Simulation summary

Formula & Space group & experiment & Theory & Remark & Heat of formation [eV per atom] \\
\hline
CoNiCu & Imm2 & - & PET-OMat-S (machine-learned potential) & - & 0.09 \\
Ru2SrBaO6 & Imm2 & - & rev-vdW-DF2 & doubtful: it includes the strain energy of another functional's geometry & -1.98 \\
GaIn4CuS8 & F-43m & - & r2SCAN & doubtful: it includes the strain energy of another functional's geometry & -0.72 \\
InLuTe2 & I4/mcm & - & PBEsol & - & -0.67 \\
CrMo3S4Se4 & P3m1 & - & PBE & doubtful: it includes the strain energy of another functional's geometry & -0.71 \\
SbVSe4 & P-6m2 & - & PBE+D3(BJ) & - & -0.26 \\
NbV3C4 & Cmmm & - & optB88-vdW & doubtful: it includes the strain energy of another functional's geometry & -0.53 \\
MoSnS4 & Cm & - & r2SCAN+D3(BJ) & - & -0.46 \\
CuSbS2 & R3m & CuSbS2 (Pnma): formation enthalpy = -126.9 kJ/mol (powder, 298 K, EMF with a Cu+ solid electrolyte) & LDA & - & -0.13 \\
Na2KBN2 & I4/mmm & - & LDA & - & -0.70 \\
HfSnNa2O4 & Cm & - & rev-vdW-DF2 & - & -2.10 \\
Al2GaLuO6 & C2/m & - & optB88-vdW & doubtful: it includes the strain energy of another functional's geometry & -3.14 \\
Pb2NaTlI6 & P4/mmm & - & r2SCAN & doubtful: it includes the strain energy of another functional's geometry & -0.85 \\
NiGe & F-43m & - & PBE & doubtful: it includes the strain energy of another functional's geometry & 0.28 \\
AlBN2 & P3m1 & - & r2SCAN+rVV10 & doubtful: it includes the strain energy of another functional's geometry & -0.79 \\
AlB5N6 & P31m & - & PBE & - & -1.10 \\
Ti7TaSi8 & Pmmm & - & LAK & doubtful: it includes the strain energy of another functional's geometry & -0.38 \\
Ni5Ti & F-43m & - & LDA & - & -0.26 \\
SnO2 & P6_222 & SnO2 (rutile, P42/mnm): formation enthalpy = -138.8 kcal/mol & PBE+D3(BJ) & - & -1.28 \\
PbCaF4 & P4/nmm & - & PET-MAD-S 1.6+D3(BJ) (machine-learned potential) & - & -3.25 \\
ReTa2NbS8 & P3m1 & - & rev-vdW-DF2 & - & -1.01 \\
L12 Au3Ag & Pm-3m & - & PBEsol & - & -0.05 \\
SnC & P3m1 & - & SevenNet-l3i5 (machine-learned potential) & doubtful: it includes the strain energy of another functional's geometry & 1.35 \\
Zr2Hf4SiGeO16 & P-4m2 & - & MACE-MPA-0+D3(BJ) (machine-learned potential) & - & -3.20 \\